trigonal CaMg2Sb2 (space group P-3m1, trigonal); WC; atomic volume: 28.1 Å³ per atom; vs measured: volume 28.51 Å³/atom (diffraction)
monoclinic YLuTa2O8 (space group P2, monoclinic), (001)-plane biaxial strain: +1%; MACE-MPA-0 (machine-learned potential); E_strained − E_unstrained: 1.269 meV atom⁻¹; mean in-plane stress (negative in compression): 1.619 GPa
D022 NbAl3 (space group I4/mmm); GGA-PBEsol; atomic volume: 15.6 Å³ per atom
Ga4Al2P3Sb3 (space group P-4m2); SevenNet-0 (machine-learned potential); formation energy from the elements: -0.27 eV/atom
orthorhombic SrPbFe4O6 (space group Cmmm, orthorhombic); GGA-PBE; net magnetization: 1.02 Bohr magnetons per atom
cubic Sc3AlSi (space group Pm-3m, cubic); PET-OMat-S (machine-learned potential); polycrystalline shear modulus in the Voigt-Reuss-Hill approximation: 40.04 GPa; polycrystalline Young's modulus (Hill): 98.41 GPa; elastic stiffness coefficient c11: 171.0 GPa; elastic stiffness coefficient c12: 5.30 GPa; elastic stiffness coefficient c44: 23.44 GPa; Poisson's ratio νH in the Hill approximation: 0.229
trigonal Sn2W2Se5Te3 (space group P3m1, trigonal); LDA+SOC; density of states N(E) averaged over approximately EF ± 0.4 eV: 0.338 states/eV per atom
rhombohedral potassium metaantimonate (space group R-3, rhombohedral); GGA-PBEsol; atomic volume: 15.3 Å³ per atom; vs measured: volume 15.11 Å³/atom (diffraction)
monoclinic HgZnGaP2 (space group P2/m, monoclinic); PET-OMAD-S (machine-learned potential); lowest zone-center optical phonon frequency (negative if imaginary): -42.14 1/cm
monoclinic sodium zinc orthosilicate (space group Pc, monoclinic), (001)-plane biaxial strain: -1.2%; GGA-PBE (remark: doubtful); direction-averaged hole mass mh (harmonic mean): 4.818 m₀
SnYSbTe4, sheet; GGA-PBEsol (remark: doubtful); electron affinity: 5.21 eV
monoclinic Fe2CoNiB4 (space group Pm, monoclinic), (010)-plane biaxial strain: +3%; GGA-PBEsol; density of states N(E) averaged over approximately EF ± 0.2 eV: 0.438 states/eV per atom; near-EF spin polarization: -45.04 %; largest atomic spin magnetic moment: 0.877 μB; mean in-plane stress (negative in compression): 11.67 GPa
rhombohedral NbTaCSi (space group R3m, rhombohedral), in the HfTaCSi lattice; r2SCAN+rVV10; calculated E_gap: 0.00 eV
orthorhombic ZrVSi2 (space group Pmmm, orthorhombic); PET-OMAD-S (machine-learned potential); atomic volume: 15.0 Å³ per atom
monoclinic ZrSn3O8 (space group P2, monoclinic); r²SCAN; calculated E_gap: 3.13 eV
MoGeSi (space group Cmmm), -2.4% uniaxial strain along [001]; GGA-PBE; length of lattice vector a: 4.651 Å; b lattice parameter: 8.116 Å; cell length c: 4.525 Å; mass density: 7.648 g/cc; mean nearest-neighbour distance: 2.619 Å; minimum first-shell distance around Si: 2.604 Å
monoclinic AuCu3Sn4 (space group C2/m, monoclinic), (001)-plane biaxial strain: +1.6%; GGA-PBEsol; density of states N(E) averaged over approximately EF ± 0.2 eV: 0.328 states/eV per atom; E_strained − E_unstrained: 4.622 meV atom⁻¹; mean in-plane stress (negative in compression): 2.293 GPa
orthorhombic W3MoTe8 (space group Pmm2, orthorhombic); PBE+D3(BJ); formation energy from the elements: -0.12 eV/atom
orthorhombic HfTiC2 (space group Pmmn, orthorhombic); PET-MAD-S 1.6 (machine-learned potential); atomic volume: 11.4 Å³ per atom
cubic Mn3Ni5 (space group Im-3m, cubic); MEAM (force field); elastic stiffness coefficient c11: 121.3 GPa; elastic stiffness coefficient c12: 184.4 GPa; elastic stiffness coefficient c44: 102.4 GPa
orthorhombic BC2P (space group Pmm2, orthorhombic); MS2; direction-averaged hole mass mh (harmonic mean): 0.260 m₀
orthorhombic KScTi2O6 (space group Amm2, orthorhombic), in the KScSn2O6 lattice; GGA-PBEsol; mean nearest-neighbour distance: 1.958 Å; average nearest-neighbor distance at the 6-coordinate Ti site: 2.065 Å
trigonal RbAgGeF6 (space group P3m1, trigonal), ε_[0001] = -0.8%, uniaxial; GGA-PBE; length of lattice vector a: 5.776 Å; cell length c: 5.310 Å; mass density: 4.113 g/cc; mean nearest-neighbour distance: 2.030 Å; minimum first-shell distance around Ge: 1.831 Å; maximum distance from Ge to its first-shell neighbors: 1.845 Å
orthorhombic Sc2InAlN4 (space group Cmmm, orthorhombic); GGA-PBE (remark: doubtful); average electronic part of the relative permittivity: 10.11
In2Sb2PAs3 (space group Pmm2); GGA-PBEsol; maximum distance from Sb to its first-shell neighbors: 3.054 Å
Sr2FeTaO6 (space group P4/mmm), +1.6% uniaxial strain along [100]; r²SCAN; net magnetization: 0.47 Bohr magnetons per atom
tetragonal Al2NP (space group P-4m2, tetragonal), in the Ga2NP lattice; DFT-LDA; lowest zone-center optical phonon frequency (negative if imaginary): 213.5 1/cm
rock-salt zirconium mononitride (space group Fm-3m, cubic), (110)-plane biaxial strain: +4.5%; r²SCAN (remark: without LO-TO splitting); highest-frequency Γ mode without LO–TO splitting: 466 1/cm
CuAl2-type In2Cu (space group I4/mcm, tetragonal); revPBE; density of states N(E) averaged over approximately EF ± 0.2 eV: 0.365 states/eV per atom
GaTe, sheet, on the lattice of GaSe; HSE06@PBE; calculated E_gap: 1.32 eV
bcc ruthenium metal; GGA-PBE; atomic volume: 14.4 Å³ per atom; vs measured: Ru (P63/mmc): volume 13.55 Å³/atom (diffraction)
trigonal PbCdTe2 (space group P3m1, trigonal); GGA-PBEsol; atomic volume: 39.2 Å³ per atom